Relaxed structures from a DFT study of ZnO (P63mc) with La on 1.39% of the Zn sites (5.9×10²⁰ cm⁻³); periodic array of neutral dopants, at the undoped r2SCAN lattice

They can include metastable forms, forms that only their symmetry keeps from distorting, and reference structures, such as a clean host or a free molecule. Many lattices were held, and may come from another functional.

A doped cell (1 La, 72 O and 71 Zn atoms), relaxed in r2SCAN on the undoped crystal's lattice:
144
Lattice="-9.7064 -5.604 0 -9.7064 5.604 0 0 0 -15.6349" pbc="T T T"
Zn -14.56 -0.934 -15.613
Zn -8.089 -0.934 -15.613
O -9.718 -3.742 -13.671
O -6.479 -3.741 -13.662
O -11.324 -0.924 -13.662
O -4.842 -0.941 -13.671
O -12.942 1.882 -13.671
O -9.706 1.882 -13.671
O -6.462 1.863 -13.662
O -3.223 1.862 -13.671
O -8.1 4.663 -13.671
O -14.56 -0.934 -13.645
O -8.089 -0.934 -13.645
O -1.618 -0.934 -13.419
Zn -8.097 -4.675 -13.022
Zn -12.937 -1.864 -13.021
Zn -9.711 -1.864 -13.021
Zn -6.472 -1.874 -13.021
Zn -14.565 0.937 -13.021
Zn -11.324 0.943 -13.022
Zn -8.083 0.937 -13.021
Zn -4.845 0.929 -13.022
Zn -6.47 3.73 -13.021
Zn -11.324 -4.61 -12.925
Zn -3.288 -1.898 -12.925
Zn -9.654 3.706 -12.925
O -8.094 -4.673 -11.05
O -12.942 -1.875 -11.053
O -9.706 -1.875 -11.053
O -6.465 -1.864 -11.053
O -14.554 0.937 -11.053
O -11.324 0.94 -11.05
O -8.095 0.937 -11.053
O -4.848 0.931 -11.05
O -6.477 3.74 -11.053
O -11.324 -4.656 -10.981
O -3.248 -1.875 -10.981
O -9.694 3.729 -10.981
Zn -9.693 -3.729 -10.383
Zn -6.47 -3.736 -10.434
Zn -17.783 -0.926 -10.383
Zn -14.56 -0.934 -10.432
Zn -11.324 -0.935 -10.434
Zn -8.089 -0.934 -10.432
Zn -4.866 -0.926 -10.383
Zn -1.618 -0.934 -10.39
Zn -12.941 1.853 -10.383
Zn -9.707 1.853 -10.383
Zn -6.472 1.868 -10.434
Zn -3.248 1.875 -10.383
O -6.473 -3.737 -8.463
O -14.56 -0.934 -8.458
O -11.324 -0.931 -8.463
O -8.089 -0.934 -8.458
O -6.469 1.867 -8.463
O -12.938 -3.736 -8.415
O -9.711 -3.736 -8.415
O -4.851 -0.938 -8.415
O -1.618 -0.934 -8.41
O -12.944 1.872 -8.415
O -9.705 1.872 -8.415
O -8.091 4.666 -8.415
Zn -8.081 -4.666 -7.821
Zn -12.939 -1.855 -7.829
Zn -9.709 -1.855 -7.829
Zn -6.48 -1.877 -7.829
Zn -3.23 -1.865 -7.784
Zn -14.572 0.93 -7.829
Zn -11.324 0.926 -7.821
Zn -8.076 0.93 -7.829
Zn -4.86 0.938 -7.821
Zn -1.618 0.928 -7.784
Zn -9.711 3.739 -7.784
Zn -6.461 3.727 -7.829
O -12.938 -1.858 -5.855
O -9.71 -1.858 -5.855
O -6.478 -1.876 -5.855
O -14.57 0.932 -5.855
O -8.078 0.932 -5.855
O -6.464 3.728 -5.855
O -8.081 -4.665 -5.849
O -3.225 -1.862 -5.791
O -11.324 0.925 -5.849
O -4.861 0.939 -5.849
O -1.618 0.922 -5.791
O -9.717 3.742 -5.791
Zn -12.959 -3.722 -5.248
Zn -9.689 -3.722 -5.248
Zn -6.469 -3.735 -5.218
Zn -17.774 -0.926 -5.248
Zn -14.56 -0.934 -5.238
Zn -11.324 -0.936 -5.218
Zn -8.089 -0.934 -5.238
Zn -4.874 -0.926 -5.248
Zn -12.946 1.846 -5.248
Zn -9.703 1.846 -5.248
Zn -6.473 1.869 -5.218
Zn -1.618 -0.934 -5.145
O -12.976 -3.71 -3.267
O -9.672 -3.71 -3.267
O -17.756 -0.917 -3.267
O -14.56 -0.934 -3.265
O -8.089 -0.934 -3.265
O -4.892 -0.917 -3.267
O -12.947 1.826 -3.267
O -9.701 1.826 -3.267
O -6.473 -3.737 -3.243
O -11.324 -0.932 -3.243
O -6.469 1.867 -3.243
O -1.618 -0.934 -3.083
Zn -11.324 -4.567 -2.722
Zn -3.324 -1.919 -2.722
Zn -9.618 3.685 -2.722
Zn -8.086 -4.668 -2.619
Zn -16.156 -1.873 -2.631
Zn -6.493 -1.873 -2.631
Zn -12.948 -1.847 -2.631
Zn -9.7 -1.847 -2.631
Zn -14.575 0.918 -2.631
Zn -11.324 0.93 -2.619
Zn -8.073 0.918 -2.631
Zn -4.856 0.936 -2.619
O -11.324 -4.384 -0.735
O -3.483 -2.011 -0.735
O -6.539 -1.908 -0.653
O -12.941 -1.789 -0.653
O -9.707 -1.789 -0.653
O -14.629 0.895 -0.653
O -8.02 0.895 -0.653
O -9.459 3.593 -0.735
O -6.402 3.696 -0.653
O -8.137 -4.698 -0.629
O -4.805 0.906 -0.629
O -11.324 0.99 -0.629
La -1.618 -0.934 -0.07
Zn -6.506 -3.756 -0.004
Zn -12.988 -3.615 -0.006
Zn -9.66 -3.615 -0.006
Zn -17.667 -0.954 -0.006
Zn -4.981 -0.954 -0.006
Zn -11.324 -0.893 -0.004
Zn -13.023 1.767 -0.006
Zn -9.625 1.767 -0.006
Zn -6.436 1.848 -0.004
